{"compound": "AuCdAlS3", "space_group": "No. 8", "method": "optB88-vdW+U", "volume per atom [A^3/atom]": 23}
{"compound": "cubic NiP2", "method": "PET-OMAD-S (machine-learned potential)", "volume per atom [A^3/atom]": 13, "experiment": "NiP2 (C2/c): volume = 14.59 Å³/atom (diffraction)"}
{"compound": "TiNbGe2As2", "space_group": "No. 99", "method": "DFT-r2SCAN", "D(E) averaged from about 0.2 eV below to about 0.2 eV above EF [states/eV per atom]": 0.265}
{"compound": "Hg3SbAs2P3", "space_group": "No. 157", "method": "vdW-DF2", "energy of mixing ΔE_mix (reference states: HgAsP and HgSbP, both in space group P3m1) [meV/atom]": 1.493}
{"compound": "S", "space_group": "No. 63", "method": "HSE06+D3", "remark": "without LO-TO splitting", "highest-frequency Γ mode without LO–TO splitting [1/cm]": 771, "experiment": "S (orthorhombic (rhombic), Fddd): highest zone-centre phonon = 473 cm⁻¹ (polycrystal, 300 K, Raman-active Ag internal mode, Raman scattering)"}
{"compound": "ZnGaAsS", "space_group": "No. 160", "system": "+0.75% biaxial strain parallel to (0001)", "method": "GLLB-SC", "calculated Eg [eV]": 1.7}
{"compound": "FeB-type HfSi", "method": "SevenNet-l3i5 (machine-learned potential)", "ΔEf [eV per atom]": -0.8, "experiment": "formation enthalpy = -34 kcal/mol (298 K, listed as formation energy)"}
{"compound": "Ga2Al2P3Sb", "space_group": "No. 5", "method": "DFT (LDA)", "ΔEf [eV per atom]": -0.4}
{"compound": "MgCr2O5", "space_group": "Cmcm", "method": "DFT-PBEsol", "remark": "without LO-TO splitting", "highest-frequency Γ mode without LO–TO splitting [1/cm]": 974}
{"compound": "Ag2HgSnTe4", "space_group": "No. 121", "method": "PET-OMat-S (machine-learned potential)", "Hill-averaged shear modulus GH [GPa]": 12.23, "Hill-averaged Young's modulus [GPa]": 32.92, "single-crystal elastic constant C11 [GPa]": 45.28, "single-crystal elastic constant C12 [GPa]": 31.31, "single-crystal elastic constant C13 [GPa]": 30.91, "single-crystal elastic constant C33 [GPa]": 44.06}
{"compound": "Ba2ZrTiN4", "space_group": "No. 99", "system": "-1.2% biaxial strain parallel to (001)", "method": "DFT-HSE06", "cell length a [Å]": 3.998, "cell length c [Å]": 8.406, "D_calc [g cm⁻³]": 5.807, "mean nearest-neighbour distance [Å]": 2.178, "shortest Ba–neighbor distance in the first coordination shell [Å]": 2.820, "d_max from Ba to its first coordination shell [Å]": 3.437}
{"compound": "Mg2Mn2S3Te", "space_group": "No. 6", "method": "DFT-HSE06", "calculated Eg [eV]": 1.9}
{"compound": "Cs2LuAgBr6", "space_group": "No. 225", "method": "MACE-MPA-0 (machine-learned potential)", "ΔEf [eV per atom]": -1.7}
{"compound": "ZnGa2SeS3", "space_group": "No. 8", "method": "DFT-r2SCAN", "softest optical mode frequency at q = 0 (negative if unstable) [1/cm]": 96.78, "mean clamped-ion dielectric constant": 5.834, "static refractive index n(0) averaged over directions": 2.415}
{"compound": "Mo2IrAl9", "space_group": "No. 149", "method": "MS-PBEl", "D(E) averaged from about 0.4 eV below to about 0.4 eV above EF [states/eV per atom]": 0.320}
{"compound": "RuRh2In2Ga", "space_group": "I4/mmm", "method": "DFT-r2SCAN", "ΔEf [eV per atom]": -0.4}
{"compound": "Pb2CdSSe2", "space_group": "No. 107", "method": "LAK", "remark": "doubtful: it includes the strain energy of another functional's geometry", "ΔEf [eV per atom]": -0.7}
{"compound": "ScAlN2", "space_group": "No. 129", "system": "under an applied pressure of 3 GPa", "method": "M08-HX", "calculated minimum direct energy gap [eV]": 3.955}
{"compound": "CuSnO2", "space_group": "No. 194", "method": "DFT-HSE06", "largest single-site spin moment (m_max) [μ_B]": 0.823}
{"compound": "HfTiN2S", "space_group": "No. 107", "system": "-0.5% biaxial strain parallel to (001)", "method": "LC-ωPBE+SOC", "calculated Eg [eV]": 6.5}
{"compound": "Ag2PbSnCl6", "space_group": "No. 146", "method": "PET-MAD-S 1.6 (machine-learned potential)", "incompressibility [GPa]": 21}
{"compound": "Mg4ZnSe5", "space_group": "No. 160", "system": "cell parameters taken from Mg4ZnS5", "method": "DFT-HSE06", "remark": "without LO-TO splitting", "highest-frequency Γ mode without LO–TO splitting [1/cm]": 394}
{"compound": "Sr4Au4As3P", "space_group": "No. 44", "system": "-1% biaxial strain parallel to (001)", "method": "PBEsol+D3(BJ)", "remark": "doubtful: the gap is so narrow that the bands may be crossed or inverted", "calculated Eg [eV]": 0.1}
{"compound": "ScInAl2N4", "space_group": "No. 10", "system": "under an applied pressure of 2 GPa", "method": "PET-MAD-S 1.6 (machine-learned potential)", "volume per atom [A^3/atom]": 10}